First-principles data

Compound	Symmetry	System	Theory	Volume per atom [Å³ per atom]	measured
CsTlCu2Cl4	No. 23	-	r²SCAN+SOC	31	-
Zr3Nb3N4	R32	-	DFT (PBEsol)	13	-
Ni3In2Sn	No. 155	-	r2SCAN meta-GGA	17	-
Sc2InSe	No. 160	-	mBEEF	23	-
Be2Sn2PAs3	C2	+1.5% biaxial strain in the (001) plane	r2SCAN meta-GGA	22	-
beta-Si3N4	P63/m	-	r2SCAN meta-GGA	10	volume 10.40 Å³/atom (295 K, diffraction)
SnGe3SeTe3	No. 6	-1% (001) biaxial strain	DFT-LDA	26	-
CaIn2Zn2	No. 69	-	DFT (PBEsol)	22	-
NiAl4Ga	No. 123	-	PET-OMat-S (machine-learned potential)	17	-
KHfO3	No. 12	-	DFT (PBEsol)	14	-
Ag2HgGeTe2Se2	No. 5	-	DFT (PBEsol)	28	-
hafnium indium carbide	No. 160	-	r²SCAN+SOC	18	-
indium monosulfide	No. 58	+0.5% (001) biaxial strain	vdW-DF2	28	unstrained InS (Pnnm): volume 23.29 Å³/atom (diffraction)
palladium diphosphide	No. 15	-	DFT (PBEsol)	16	-
Na2ThBr3Cl3	No. 157	-	rVV10	30	-
Fe6Al3VSi2	No. 65	uniaxially strained by +0.8% along [001]	HISS	11	-
Zr3Cu2AuAl3	P-62m	-	vdW-DF-cx	17	-
Au4InPd7	P-43m	-	DFT (PBEsol)	19	-
HfSnPtSe6	No. 8	-	HSE06+D3(BJ)	23	-
aluminum antimonide	No. 136	uniaxially strained by -0.5% along [110]	LC-ωPBE	29	unstrained AlSb (F-43m): volume 28.86 Å³/atom (diffraction)
NbVO5	P4/nmm	at 6 GPa	PBEsol+U	13	-
K3NaMoWO8	No. 156	uniaxially strained by +1% along [11-20]	SOGGA	17	-
thallium bismuth sulfide	No. 160	-	r2SCAN meta-GGA	28	TlBiS2 (R-3m): volume 26.59 Å³/atom (295 K, diffraction)
Hf3ZrSn2	P-4m2	-0.5% biaxial strain in the (001) plane	DFT (PBEsol)	22	-